Calculations on CdPbF₆ (space group R3̄, rhombohedral) (+1.5% biaxial strain in the (0001) plane) with OFR2 yield a volume per atom of 15.4 Å^3/atom. Calculations on AuGaSSe (space group I2₁2₁2₁, orthorhombic) with SevenNet-0 (machine-learned potential) (remark: doubtful: it relaxed to a cell whose proportions differ from the given one's by over 8%) yield a volume per atom of 23.2 Å^3/atom. Calculations on yttrium oxyselenide (space group I4/mmm, tetragonal) with DFT (r2SCAN) yield a volume per atom of 17.6 Å^3/atom. Calculations on Hf₃MoN₄ (space group Pmm2, orthorhombic) with DFT (r2SCAN) yield a volume per atom of 11.2 Å^3/atom. Calculations on cadmium(II) selenide (space group P4₂/mnm, tetragonal) with Stillinger-Weber (force field) yield a volume per atom of 30.1 Å^3/atom. When CdSe (P63mc) is measured, the volume is 28.05 Å³/atom (diffraction). Calculations on LiBaScSb₂ (space group I4̄m2, tetragonal) with r2SCAN0 yield a volume per atom of 30.3 Å^3/atom. Calculations on ThOsH₆ (space group R3̄m, rhombohedral) (at 2 GPa) with PBEsol+SOC yield a volume per atom of 8.2 Å^3/atom. Calculations on Zr₃NbV₄Ge₄ (space group I4mm, tetragonal) with DFT (r2SCAN) yield a volume per atom of 16.4 Å^3/atom. Calculations on HfNb₃Ti₂N₆ (space group P3m1, trigonal) with r2SCAN+SOC yield a volume per atom of 10.4 Å^3/atom. With rVV10, we obtain for MgV2Cl6 (space group C2/m) (remark: not the ground state) a volume per atom of 21.9 Å^3/atom. With DFT (LDA), we obtain for Mg₄PtAu₃Sb₄ (space group P4̄3m, cubic) a volume per atom of 21.2 Å^3/atom. Calculations on TaAu (space group P4/mmm, tetragonal) with DFT (r2SCAN) yield a volume per atom of 17.3 Å^3/atom. Calculations on CdCo₃Al₂ (space group P4/mmm, tetragonal) with SCAN yield a volume per atom of 12.2 Å^3/atom. With r2SCAN-L, we obtain for TaRuCu (space group I4mm, tetragonal) a volume per atom of 14.7 Å^3/atom. Calculations on MgZn4S5 (space group R-3m) with DFT-PBEsol yield a volume per atom of 16.1 Å^3/atom. Calculations on TaV2CN2 (space group Cm) with PET-OMat-S (machine-learned potential) yield a volume per atom of 9.7 Å^3/atom. With rVV10, we obtain for 2H graphite (carbon) a volume per atom of 8.8 Å^3/atom. Experiment gives it a volume of 8.82 Å³/atom (diffraction). With r2SCAN+rVV10, we obtain for CrAg₅ (space group Cmmm, orthorhombic) a volume per atom of 16.8 Å^3/atom. With SevenNet-0 (machine-learned potential), we obtain for SiSn (space group P3m1) (-1.2% biaxial strain in the (10-10) plane) a volume per atom of 27.0 Å^3/atom. With DFT (r2SCAN), we obtain for CsTlTaSI₅ (space group Imm2, orthorhombic) a volume per atom of 41.3 Å^3/atom. Calculations on lutetium sesquioxide (space group P3̄m1, trigonal) (at 8 GPa) with DFT-PBEsol yield a volume per atom of 11.9 Å^3/atom. Experiment gives Lu2O3 (I213) at ambient pressure a volume of 13.94 Å³/atom (diffraction). With DFT-PBEsol, we obtain for Ta2O5 (space group Pmmn) (+0.8% biaxial strain in the (100) plane) a volume per atom of 13.9 Å^3/atom. Experimentally, unstrained Ta2O5 (Pmmm) has a volume of 12.73 Å³/atom (diffraction). With DFT (LDA), we obtain for ordered Mg₀.₄Cd₀.₆Se (space group R3̄m, rhombohedral) a volume per atom of 21.3 Å^3/atom. With DFT (LDA), we obtain for ordered Hg₀.₂Zn₀.₈Te (space group R3m, rhombohedral) (at 1.5 GPa) a volume per atom of 28.4 Å^3/atom.